r2SCAN predicts that rock-salt CaTe has an atomic volume of 32.6 A^3/atom. Experimentally, CaTe (Fm-3m) has a volume of 31.93 Å³/atom (diffraction).
PBEsol predicts that ordered LaYAl0.5Ga1.5 (P-4m2) has an atomic volume of 24.0 A^3/atom.